As measured, Ba2Bi3 (Immm) has a = 4.819, b = 7.989, c = 9.982 Å (293 K, diffraction, on the paper's own axes). Calculations on Ba2Bi3 (space group Immm) (-2% biaxial strain in the (001) plane) with r²SCAN yield a lattice parameter along the a axis of 4.713 Å, a length of lattice vector b of 7.822 Å, a unit-cell parameter c of 10.35 Å, a ρ of 7.849 g/cc, a mean nearest-neighbor separation of 3.405 Å and a shortest Ba–neighbor distance in the first coordination shell of 3.673 Å.

With HSE03, we obtain for CsNa5Bi2 (space group P3m1) a cell volume per atom of 37.7 Å^3/atom.